Calculated properties

According to r²SCAN, trigonal In1 O6 Sb2 (P-31m) has an α²F-weighted log-average phonon energy from r2SCAN of 15.3 meV, a defect-free London length λL with the r2SCAN functional of 107 nm, a r2SCAN superconducting coherence length in the clean limit of 9 nm, a r2SCAN superconducting gap anisotropy on the Fermi surface of 33 % and an electron–phonon coupling constant times mean square phonon energy in r2SCAN of 1061 meV².

According to r2SCAN, from the optical spectrum, tetragonal Ca1 P2 Rh2 (I4/mmm) has a plasma frequency of the Drude term of 3.07 eV.

At the HSE06 level, NbHTe2 (R3m) shows a calculated energy band gap of 1.52 eV.

According to r2SCAN+rVV10, Sn2BrCl3 (P21/m) has a calculated density of 4.36 g/cc and a cohesive energy of the solid of 3.18 eV per atom.

At the r2SCAN+rVV10 level, Tl4Sn3Se5 (P1) shows a calculated energy band gap of 0.88 eV.

According to r²SCAN, SnGeS2 (R3m) has a calculated energy band gap of 0.92 eV.

At the PBEsol level, Li2PtSb (F-43m) shows a volume of 15.5 Å³/atom.

At the r²SCAN level, Li2NbSbO6 (R3) shows a volume of 11.2 Å³/atom.

At the r²SCAN level, orthorhombic B2 Ti1 W1 (Pmma) shows a volume of 10.3 Å³/atom.

According to r²SCAN, trigonal Mg1 Si3 Y4 (P-31m) has a magnetic moment per atom of 0.00 μ_B/atom.

According to r²SCAN, tetragonal Ge1 O4 Ti1 (I-4m2) has a calculated density of 4.65 g/cc, a ΔE vs. competing phases of 57 meV atom⁻¹ and a cohesive energy of the solid of 5.84 eV per atom.

At the optB86b-vdW level, triclinic Br8 Na1 Nb1 (P-1) (spin polarization neglected) shows a formation energy of -0.80 eV per atom.

At the r²SCAN level, Ca2Tl5Sb (P4/mmm) shows a fraction of incident solar radiation absorbed by a flat surface of 21 %, a −ε′/ε″ (532 nm) of 1.33, a R at 532 nm of 74 %, a daylight transmittance at a film thickness of 10 nm of 27 %, a polarised reflectance contrast ΔR at 532 nm of 7 points and an intermediate principal plasma energy normalized to the largest of 0.96.

According to r2SCAN+rVV10, orthorhombic Cs2 P2 Si1 (Ibam) has a lowest optical phonon frequency at Γ of 43 cm^-1 and a max. Gamma-point phonon frequency (incl. LO/TO splitting) of 482 cm^-1.

At the phonons alone in PBEsol, at 300 K level, hexagonal In1 Pt1 (P6/mmm) shows an electron mean free path λ (300 K) of 24.6 nm.

According to r²SCAN, trigonal Be7 N6 Si1 (P31m) (spin polarization neglected) has a calculated density of 2.77 g/cc and a cohesive energy of the solid of 5.52 eV per atom.

According to G0W0@r2SCAN (with r2SCAN's spin-orbit coupling added), rhombohedral Hg1 Na4 P2 (R-3m) has a calculated spin-orbit-corrected G0W0 minimum direct gap of 2.30 eV and a calculated minimum direct gap minus fundamental gap from G0W0 with spin-orbit coupling of 0.24 eV.

According to r2SCAN with spin-orbit coupling, Hf2Ir2GeTe (P-4m2) has a signed inversion gap at the r2SCAN level (positive if normal, negative if inverted) of 0.17 eV.

According to r2SCAN+rVV10, tetragonal Al6 H5 Li5 (I4/mmm) has a calculated energy band gap of 0.00 eV.

According to r²SCAN, orthorhombic As1 Be1 Li1 (Pnma) has an electron effective mass m* of 0.51 m_e.

At the r2SCAN+rVV10 level, trigonal Ca1 In5 N2 (P-3m1) shows a charge-current spin polarization Pj (majority spin positive) of 0.0 %, a square root of the Fermi-surface average of v_F² of 9.98 10⁵ m/s, a smallest principal value of the plasma frequency tensor of 0.63 eV, an electron mean free path–resistivity product λρ_0 of 26.9 10⁻¹⁶ Ω m², a resistivity × electron MFP, best axis of 18.1 10⁻¹⁶ Ω m² and a resistivity × electron MFP, worst axis of 780.0 10⁻¹⁶ Ω m².

According to HSE06, monoclinic I2 Nb1 S2 (C2/m) has a calculated energy band gap of 2.17 eV.

According to HSE06, monoclinic F8 Hf7 O10 (P2/m) has an ε(0) of 17.7.

According to G0W0@r2SCAN, monoclinic K1 Rb1 Se2 Te1 (Cm) has a smallest direct energy gap from single-shot GW with r²SCAN orbitals and eigenvalues of 2.09 eV and an Eg,dir − Eg (G0W0 on r2SCAN) of 0.04 eV.

At the r²SCAN level, CoSn-type PtTl shows a magnetic moment per atom of 0.00 μ_B/atom.

At the r²SCAN level, monoclinic Na2 Nb1 O6 Sb1 (P2_1/c) shows a formation energy of -2.25 eV per atom.

At the r²SCAN level, orthorhombic O4 Sb1 Sc1 (Cmmm) shows a volume of 11.8 Å³/atom.

At the r²SCAN level, tetragonal Os1 Ta1 (P4/mmm) shows a square root of the Fermi-surface average of v_F² of 6.18 10⁵ m/s.

According to LDA, monoclinic Na1 O5 P1 Sn1 (C2/c) has a calculated density of 4.52 g/cc.

According to r2SCAN+rVV10, tetragonal Ba1 Bi1 Br2 Rb1 (P4/nmm) has a calculated density of 5.40 g/cc, a ΔE vs. competing phases of 36 meV atom⁻¹, a cohesive energy of the solid of 3.48 eV per atom and a DOS(EF) of 0.07 per eV per atom.

At the r2SCAN+rVV10 level, orthorhombic Cd1 Sb1 Tl1 (Pnma) shows a volume of 28.7 Å³/atom. Experiment gives it a volume of 28.34 Å³/atom (diffraction).

At the DD-r2SCANH level, orthorhombic calcium fluoride hydride (Pnma) shows a calculated energy band gap of 7.43 eV.